DFT results

| Formula | Symmetry | Case | Theory | Calculated energy gap [eV] | experiment |
|---|---|---|---|---|---|
| AgO | P42/mmc | +1.6% biaxial strain in the (001) plane, other dimensions held | DFT (LDA) | 0.00 | unstrained AgO (P21/c): band gap = 1.1 eV (upper end of a quoted experimental range) |
| Zr2Ge2TeO | P4mm | at 5 GPa | DFT-PBEsol | 0.00 | - |
| Ba3Cd2As4 | C2/m | - | PBE+D3 | 0.00 | - |
| β-AlGaO3 | - | (001)-plane biaxial strain: -2% | GLLB-SC | 6.32 | AlGaO3 (alloy, R-3c): band gap = 6.45 eV (film, XPS energy-loss onset) |
| O4SiZn2 phase II | - | - | HSE06@PBE | 4.69 | O4SiZn2 (willemite, R-3): band gap = 5.4 eV |
| Al5BN6 | R3, rhombohedral | -1.2% uniaxial strain parallel to [0001] | HSE06@PBE | 5.78 | - |
| ordered Ge0.5Si2.5N4 | I-4, tetragonal | - | DFT (LDA) | 3.54 | - |
| O2Ti | P6222, hexagonal | (10-10)-plane biaxial strain: -2% | DFT-PBE | 3.37 | unstrained O2Ti (phase not stated): band gap = 3.03 eV (0 K) |